{"compound": "orthorhombic Li₂SnO₃ (lithium metastannate)", "space_group": "Cmmm", "system": "ε_[100] = -1.2%, uniaxial", "method": "PET-OMat-S (machine-learned potential)", "mean atomic volume [Å³/atom]": 10.7}
{"compound": "tetragonal Sc₄Ti₂MgZnN₂", "space_group": "I4/mmm", "method": "HISS", "mean atomic volume [Å³/atom]": 16.2}
{"compound": "orthorhombic Ca₂CdCuGa₆", "space_group": "C222", "method": "HSE06", "mean atomic volume [Å³/atom]": 19.9}
{"compound": "cubic Sc₂Hf₂O₇", "space_group": "Fd3̄m", "method": "r²SCAN+D3(BJ)", "mean atomic volume [Å³/atom]": 11.9}
{"compound": "tetragonal AlN (aluminium nitride)", "space_group": "P4₂/mnm", "system": "(110) in-plane biaxial strain of -2%", "experiment": "unstrained AlN (P63mc): volume = 10.43 Å³/atom (diffraction)", "method": "MEAM (force field)", "remark": "doubtful: it relaxed to a cell whose proportions differ from the given one's by over 8%", "mean atomic volume [Å³/atom]": 10.6}
{"compound": "CaTiN2", "space_group": "R-3m", "experiment": "CaTiN2 (Pmmn): volume = 13.41 Å³/atom (293 K, diffraction)", "method": "PET-OMAD-S (machine-learned potential)", "mean atomic volume [Å³/atom]": 11.3}
{"compound": "tetragonal Cu₂ZnSnS₄ (copper zinc tin sulphide)", "space_group": "I4̄2m", "system": "ε_[100] = +2.25%, uniaxial", "experiment": "unstrained Cu2ZnSnS4 (I-4): volume = 20.02 Å³/atom (293 K, diffraction)", "method": "r²SCAN+D3(BJ)-ATM", "mean atomic volume [Å³/atom]": 19.7}
{"compound": "Ga5PAsSb3", "space_group": "R3m", "system": "+1.6% biaxial strain in the (10-10) plane", "method": "r²SCAN0+SOC", "mean atomic volume [Å³/atom]": 26.0}
{"compound": "InAlSb2", "space_group": "Pmmn", "method": "HISS", "remark": "doubtful: it relaxed to a cell whose proportions differ from the given one's by over 8%", "mean atomic volume [Å³/atom]": 24.9}
{"compound": "trigonal TaWSe₃Te", "space_group": "P3m1", "method": "LDA", "mean atomic volume [Å³/atom]": 21.4}
{"compound": "cubic AlSb (aluminium antimonide)", "space_group": "Pa3̄", "experiment": "AlSb (F-43m): volume = 28.86 Å³/atom (diffraction)", "method": "r²SCAN+D4", "mean atomic volume [Å³/atom]": 26.7}
{"compound": "B20 cobalt monosilicide", "space_group": "P2₁3", "system": "ε_[110] = +1.2%, uniaxial", "method": "GFN1-xTB (tight binding)", "mean atomic volume [Å³/atom]": 11.5}
{"compound": "cubic Ba₂RuBO₆", "space_group": "Fm3̄m", "method": "r²SCAN", "remark": "not the ground state", "mean atomic volume [Å³/atom]": 11.4}
{"compound": "tetragonal KLiMgTe₂", "space_group": "I4̄m2", "method": "r²SCAN", "mean atomic volume [Å³/atom]": 31.1}
{"compound": "hexagonal HfV₂B₆", "space_group": "P6/mmm", "method": "MS2", "mean atomic volume [Å³/atom]": 8.5}
{"compound": "YRhTe", "space_group": "F-43m", "method": "LDA", "mean atomic volume [Å³/atom]": 21.7}